DFT results

formula; symmetry; case; method; remark; result; measured
AgCo2Zr2; #12; -; r²SCAN; -; "D(E) averaged from about 0.4 eV below to about 0.4 eV above E_F 0.629 states/eV per atom; spin polarisation near the Fermi level 0.72 %"; -
BaMgPd2Zn2; P-3m1; +0.5% biaxial strain in the (11-20) plane; HSE; without LO-TO splitting; top zone-centre optical mode 233 cm^-1; -
InIrFeZr; #216; -; PET-OMat-S (machine-learned potential); -; bulk elastic modulus 153 GPa; -
NaGeSb; #186; -1% biaxial strain parallel to (0001); HSE; -; volume 27.6 Å³ per atom; -
K2RbGd3S6; #12; -; r²SCAN; -; "orientationally averaged effective hole mass (harmonic average) 0.546 m0; Hill shear modulus 28.62 GPa; Young's modulus (Voigt–Reuss–Hill average) 70.91 GPa; highest spin magnetic moment among all atomic sites 7.001 μB; isotropic Poisson ratio (VRH) 0.239; longitudinal wave speed c_L in a polycrystal 4.439 km s⁻¹"; -
WScB2; #38; -; HSE; -; computed bandgap energy 0.00 eV; -
Cu2Ba; #191; same cell size and shape as BaAu2; LDA; -; "D(E) averaged from about 0.2 eV below to about 0.2 eV above E_F 0.373 states/eV per atom; Fermi velocity averaged over the Fermi surface 5.554 10⁵ m/s"; -
ZnCdGeSe4; #82; uniaxial [100] strain of +1.2%; GGA-PBEsol; -; "strain energy per atom 0.333 meV/atom; axial stress under uniaxial loading (tensile positive) 0.365 GPa"; -
Cu2TiGe; #123; -; HSE; -; computed bandgap energy 0.00 eV; -
FeCrB2; #38; -; r²SCAN; -; "D(E) averaged from about 0.2 eV below to about 0.2 eV above E_F 0.356 states/eV per atom; Fermi velocity averaged over the Fermi surface 3.518 10⁵ m/s; spin polarisation near the Fermi level -21.85 %; highest spin magnetic moment among all atomic sites 2.047 μB"; -
RbNaMgO2; C2/c; +3% biaxial strain in the (001) plane; MACE-MPA-0 (machine-learned potential); -; volume 17.2 Å³ per atom; -
SmKSe2; #166; pressure: 1.5 GPa; r²SCAN; -; computed bandgap energy 0.00 eV; -
Sc2MgC2; #164; -; r²SCAN; -; D(E) averaged from about 0.2 eV below to about 0.2 eV above E_F 0.045 states/eV per atom; -
Na4KBr5; #166; same cell size and shape as KNa4Cl5; r²SCAN; without LO-TO splitting; top zone-centre optical mode 241 cm^-1; -
Cl; #64; -; HSE06+D3; -; "a-axis lattice constant 6.757 Å; unit-cell edge length b 4.434 Å; unit-cell edge length c 8.433 Å; calculated density 1.864 g/cm³; mean NN distance 1.971 Å; shortest Cl–neighbor distance in the first coordination shell 1.971 Å"; a = 6.145, b = 4.395, c = 8.154 Å (22 K, neutron powder profile refinement, on the paper's own axes), density 2.09 g/cm³ (solid, solidified gas)
anatase-type TaNO; -; -4.5% biaxial strain in (001), no Poisson relaxation; r²SCAN; -; "mean NN distance 1.919 Å; shortest O–neighbor distance in the first coordination shell 1.899 Å; largest O–ligand distance in the first coordination shell 1.899 Å"; -
Mg2Cd2SSe3; #156; -; r²SCAN+D3(BJ); -; CBM effective mass 0.18 m0; -
BiFe2SbO8; #71; -; TASK; -; net magnetization 0.00 μ_B/atom; -
MgSiO3; Ibam; -; r²SCAN; -; ε_s 4.4; MgSiO3 (phase not stated): static permittivity 6 (ceramic, at 1 MHz)
SnNiAu2; #123; -; HSE; doubtful: it includes the strain energy of another functional's geometry; ΔH_f 0.01 eV per atom; -
InN; #216; -; PET-OMAD-S (machine-learned potential); -; bulk elastic modulus 131 GPa; InN (P63mc): bulk modulus 125.5 GPa (powder, x-ray diffraction in a diamond-anvil cell)
TlMgLiF4; #107; -; RPA@r²SCAN; -; ΔH_f -2.91 eV per atom; -
SrCaBi4O8; Cm; -; rVV10; -; volume 18.0 Å³ per atom; -
A15 IrMo3; -; -; PBEsol+DMFT; -; "maximum long-time d-shell magnetic moment in the paramagnetic phase 0.141 μB; largest equal-time local magnetic moment of any d shell 1.768 μB; mass enhancement factor 1.109"; -